[r2SCAN fit to orders] orthorhombic SrRuO3 [Pnma], transition: Curie: mean-field T_C from exchange constants fitted to the energies of magnetic configurations = 787 K, paramagnetic Curie temperature θ_p by total-energy mapping of magnetic orders = 787 K, spin-wave bandwidth (total-energy mapping method) = 371 meV, D_sw (energy-mapping method) = 566 meV Å² [observed: Curie-Weiss temperature = 164 K (polycrystal, Curie-Weiss fit), spin stiffness = 94.2 meV Å² (at 10 K, by inelastic neutron scattering, on coaligned single crystals)]